Simulation summary

compound; symmetry; system; method; remark; ionization energy [eV]; measured
dibismuth tritelluride; R-3m, No. 166; isolated sheet, 2 layers thick; DFT (LDA); -; 5.23; Bi2Te3 (R-3m): ionisation energy 5.3 eV (photoemission threshold)
AlBN2; -; sheet; DFT (LDA); -; 5.49; -
silver lithium sulfide AgLiS; Cmcm, No. 63; (100)-oriented surface, 9.0 Å thick; PBE0@PBE; -; 6.17; -
Mg₂SSe (110); P4/mmm, No. 123; 8.0 Å thick; DFT (r2SCAN); -; 5.74; -
gallium monoarsenide (110); -; 6.0 Å thick; DFT (PBEsol); -; 5.03; ionisation energy 5.5 eV (zinc blende, single crystal, (110) face, cleaved in UHV)
GeSiO₄ (110); C222₁, No. 20; 15.2 Å thick; HSE06@PBE; -; 9.63; -
Ag2ZnSiSe4; I-4; (100) surface, 15.0 Å film; optB88-vdW; -; 5.78; -
GeSi3; Fmm2; (100) surface, 11.7 Å film, hydrogen-capped; DFT (PBE); -; 4.55; -
rutile HfO2; P42/mnm; (001) surface, 6.4 Å film; vdW-DF-C09; -; 6.36; -
Na₂H₆SnO₆; R-3, No. 148; isolated sheet, layer number N = 1; PBE0@PBE; -; 7.78; -
zinc-blende cadmium(II) selenide (110); -; 8.7 Å thick; hybrid DFT (HSE06); -; 6.31; CdSe (wurtzite, P63mc): ionisation energy 6.62 eV ((110) face, photothreshold)
In5As4Sb; I-4m2; (100) surface, 8.8 Å film; DFT (PBEsol); -; 4.73; -
tin rhodium vanadium telluride Sn₂RhVTe₆; -; isolated sheet; DFT (r2SCAN); -; 5.02; -
chalcopyrite CuGaSe2; I-42d; (110) surface, 7.9 Å film; DFT (LDA); -; 5.17; -
LaZnSbO (100); P4/nmm, No. 129; 8.5 Å thick; DFT (PBE); -; 3.00; -
caesium magnesium chloride (10-10); P6₃/mmc, No. 194; 18.7 Å thick; PBE0@PBE; -; 7.64; -
ZrSnS4; Imma; (110) surface, 10.2 Å film; DFT (PBEsol); -; 6.00; -
Au2O3; Fdd2; (010) surface, 9.6 Å film; DFT (r2SCAN); -; 6.72; -
potassium aluminium molybdate (10-10); P-3m1, No. 164; 4.9 Å thick; DFT (PBE); -; 6.30; -
beta-trisilicon tetranitride (0001); -; 4.4 Å thick; SCAN; -; 6.05; -
magnesium zinc oxide Mg₃Zn₂O₅; C2/m, No. 12; (100)-oriented surface, 4.4 Å thick; DFT (PBE); -; 4.35; -
Sn₂S₃Se; Cm, No. 8; isolated sheet, 2 layers thick; DFT (r2SCAN); doubtful; 6.44; -
magnesium sulfide MgS₂; R-3m, No. 166; (11-20)-oriented surface, 10.0 Å thick; DFT (r2SCAN); -; 5.19; -
hafnium zirconium selenide Hf₂ZrSe₆; P-31m, No. 162; isolated sheet, layer number N = 1; HSE06@PBE; -; 5.91; -
1T-platinum(IV) selenide; P-3m1, No. 164; isolated sheet, 2 layers thick; PBE+D3(BJ); -; 4.79; -
matlockite-type SrFCl; P4/nmm; (100) surface, 4.2 Å film; DFT (PBE); -; 7.75; -
rhombohedral bismuth(III) iodide; R-3, No. 148; isolated sheet, 2 layers thick; DFT (LDA); -; 6.64; BiI3 (R-3): ionisation energy 6 eV (film, ultraviolet photoelectron spectroscopy)
In₂PAs (110); I-42d, No. 122; 4.2 Å thick; DFT (LDA); -; 5.32; -
cadmium hafnate (11-20); R3c, No. 161; 11.0 Å thick; DFT (r2SCAN); -; 6.55; -
Ge₅SSe₂Te₂ (010); Cm, No. 8; 8.0 Å thick; DFT (PBEsol); -; 4.75; -
hafnium titanate (010); P2₁/m, No. 11; 7.3 Å thick; PBE+U; doubtful: the cells may differ in a second way, such as a distortion that only some of them made, so their differences needn't come from the stated change; 7.34; -
Al₄P₂AsSb (11-20); R3m, No. 160; 8.1 Å thick; DFT (LDA); -; 5.36; -